Task: estimate the PBEsol result for inverse trirutile WV$_2$O$_6$.
Answer: volume 10.2 Å³ per atom
In the lab, WV2O6 (P42/mnm) shows a volume of 10.55 Å³/atom (diffraction).

Task: estimate the PET-OMat-S (machine-learned potential) result for Pt substituting for Ni in Nb4NiInC2 [P-6m2] (1 in 4).
Answer: substitution energy -1.01 eV

Task: estimate the PBEsol result for BaCuMnSe$_3$(110) surface [Cmcm] (t$_{film}$ = 3.8 Å).
Answer: net moment 0.67 μB per atom

Task: estimate the r2SCAN+rVV10 result for Co$_5$Ni(10$\bar{1}$0) surface [P$\bar{6}$2m] (t$_{film}$ = 11.1 Å).
Answer: density of states within about 0.2 eV of the Fermi level 0.789 states/eV per atom, spin polarisation near the Fermi level -62.53 % and largest spin moment on one atom 2.119 μB

Task: estimate the mBEEF result for Ti$_2$FePt(110) surface [P4/mmm] (t$_{film}$ = 10.1 Å).
Answer: work function 4.37 eV

Q: What does MS1 give for the neutral germanium self-interstitial in FeNi$_2$GeO$_6$ [R3] (40 atoms per supercell, pure elements as reference) (remark: doubtful: it includes the strain energy of another functional's geometry)?
A: The defect formation energy is -1.26 eV.

Task: estimate the r²SCAN result for arsenic at the silicon position in MoNi$_2$Si$_2$ [P4/mbm] (on 1 of 12 sublattice sites).
Answer: lattice constant a 6.746 Å, lattice constant c 2.629 Å, mean distance from the doped site to its 11 nearest neighbours 2.534 Å and change in volume per atom 1.097 %

Q: What does PBEsol give for a (110)-cut slab of Mn$_4$FePtNi$_4$ (slab thickness of about 9 Å, indexed in the ordered cell, Mn atoms nearest the surface replaced with Pd)?
A: The density of states within about 0.2 eV of the Fermi level is 0.828 states/eV per atom and the largest spin moment on one atom is 3.704 μB.

Task: estimate the PBEsol+DMFT result for A15 Mo$_3$Ir.
Answer: largest lasting moment of a d shell in the paramagnet 0.113 μB and largest instantaneous moment of a d shell 1.768 μB

Q: What does HISS give for Li substituting for Si in HfNi2Si2 [I4/mmm] (10% Li)?
A: The density of states within about 0.4 eV of the Fermi level is 0.350 states/eV per atom.

Q: What does PBEsol+U give for barium nickel fluoride (BaNiF$_4$) [Cmc2$_1$]?
A: The net moment is 0.33 μB per atom.

Task: estimate the r2SCAN+D3(BJ) result for ordered In$_{0.5}$Ga$_{1.5}$NAs(010) surface [Cm] (t$_{film}$ = 3.6 Å).
Answer: ionization potential 5.46 eV

Task: estimate the HSE06 result for BaSrCuSi$_2$O$_7$ [P2$_1$].
Answer: shear modulus (Hill average) 44.72 GPa, Young's modulus (Hill average) 115.5 GPa, largest spin moment on one atom 0.784 μB, energy of mixing from Ba2CuSi2O7 and Sr2CuSi2O7 in the P-421m structure -0.029 meV/atom, Poisson's ratio (Hill average) 0.291 and longitudinal speed of sound in a polycrystal 5.920 km/s

Task: estimate the vdW-DF-cx result for sulfur at the nitrogen position (next to 1 Cr, 1 Ti and 4 W) in TiWCr$_2$N$_2$ [P4mm] (on 1 of 8 sublattice sites) (remark: doubtful: it includes the strain energy of another functional's geometry).
Answer: substitution energy 4.17 eV

Q: What does r²SCAN give for hafnium at the aluminum position in TiSi2-type RuAl$_2$ (on 1 of 16 sublattice sites)?
A: The substitution energy is 1.63 eV.

Q: What does r²SCAN give for the (0001) surface of TaNb2Co9 [R-3m] (18.5 Å film) (remark: doubtful)?
A: The work function is 4.88 eV.